Calculated properties

- ZrSe2 in P21/c: r2SCANh theoretical minimum direct band gap 1.329 eV [expt.: ZrSe2 (P-3m1): smallest direct gap 1.61 eV]
- LiAlBr4, sheet: DFT-HSE06 theoretical minimum direct band gap 4.412 eV
- Zr7N4O8 in P-1: mBJ theoretical minimum direct band gap 3.688 eV
- HfPN3 in Amm2: DFT-PBEsol theoretical minimum direct band gap 0.776 eV
- BaCuTeF in P4/nmm: HSE03 theoretical minimum direct band gap 1.622 eV [expt.: band gap 2.3 eV (298 K, bulk sample)]
- AuAlCr4S8 in F-43m, no spin: DFT-HSE06 theoretical minimum direct band gap 2.038 eV
- In4Al2P3Sb3 in Cm: DFT (LDA) theoretical minimum direct band gap 0.204 eV
- anti-Ruddlesden–Popper Ba4As2O in I4/mmm: DFT-HSE06 theoretical minimum direct band gap 1.211 eV
- ZrSiC2 in P3m1: DFT-PBEsol theoretical minimum direct band gap 0.280 eV
- rutile TiO2 in P4_2/mnm, +1.5% biaxial strain in the (001) plane, other dimensions held: GW (G₀W₀@PBE) theoretical minimum direct band gap 3.245 eV [expt.: unstrained TiO2 (rutile, P42/mnm): smallest direct gap 3.2 eV]
- KCdI2Br in P4/mmm: SCAN theoretical minimum direct band gap 0.914 eV
- Sc2CO in P3m1, on the lattice of Ga2CO: AM05 theoretical minimum direct band gap 1.265 eV
- LaAl2BiO6 in R32, on the lattice of LaSc2BiO6: DFT-r2SCAN theoretical minimum direct band gap 2.603 eV
- InGa3Se2S2 in P3m1, at 3 GPa: HSE06@PBE theoretical minimum direct band gap 1.825 eV
- ScPb2BiO6 in Fm-3m: DFT-PBEsol theoretical minimum direct band gap 1.796 eV
- MoSSe in P3m1, -0.5% biaxial strain in the (0001) plane: HSE06@PBE theoretical minimum direct band gap 1.261 eV
- AuCuO in Cmme, at 1.5 GPa: DFT-r2SCAN theoretical minimum direct band gap 0.461 eV
- w-BN in P63mc, +2% biaxial strain in the (11-20) plane: GW (G₀W₀@LDA) theoretical minimum direct band gap 9.982 eV [expt.: BN (hexagonal (layered), P63/mmc): smallest direct gap 6.42 eV (film, 300 K, photocurrent excitation spectroscopy)]
- Sn2CO6 in C222: optB88-vdW theoretical minimum direct band gap 1.773 eV
- GeHf2O6 in C222, +2% biaxial strain in the (100) plane: PW91 theoretical minimum direct band gap 4.373 eV
- hexagonal GaP, -2.4% uniaxial strain along [0001], other dimensions held: GW (G₀W₀@PBE) theoretical minimum direct band gap 1.853 eV [expt.: GaP (wurtzite, P63mc): band gap 2.13 eV (nanostructure, 4 K)]
- K2TlScBr6 in Fm-3m, at 2 GPa: DFT-r2SCAN theoretical minimum direct band gap 2.727 eV
- SrHBr in P4/nmm, on the lattice of SrHI: GW (G₀W₀@PBE) theoretical minimum direct band gap 5.753 eV
- ZnSiO3 in Pmn2_1: DFT-HSE06 theoretical minimum direct band gap 4.440 eV
- calcite-type VBO3, spins alternating (0001) planes: DFT-PBE theoretical minimum direct band gap 0.481 eV
- ordered Mg0.5Zn0.5O in Cm, at 12 GPa: PBE0 theoretical minimum direct band gap 4.651 eV [expt.: Mg0.5Zn0.5O (alloy, P63mc): band gap 4.5 eV (film)]
- Zn2HfSnO6 in R3, -2% biaxial strain in the (0001) plane: HSE06@PBE theoretical minimum direct band gap 4.681 eV
- SnSb2Te4, nanosheet: rSCAN theoretical minimum direct band gap 0.787 eV
- TiGeO4 in Cmmm: DFT-HSE06 theoretical minimum direct band gap 2.843 eV
- ordered W0.5Mo0.5O3 in P2_1/m, +0.75% biaxial strain in the (001) plane: DFT (LDA) theoretical minimum direct band gap 1.976 eV
- SnTi2S6 in P-3m1: PBE+D3(BJ) (remark: doubtful: the gap is so narrow that the bands may be crossed or inverted) theoretical minimum direct band gap 0.439 eV
- wurtzite InSb in P63mc, -0.75% uniaxial strain along [1-100]: mBJ theoretical minimum direct band gap 0.286 eV [expt.: unstrained InSb (zincblende, F-43m): band gap 0.18 eV (298 K)]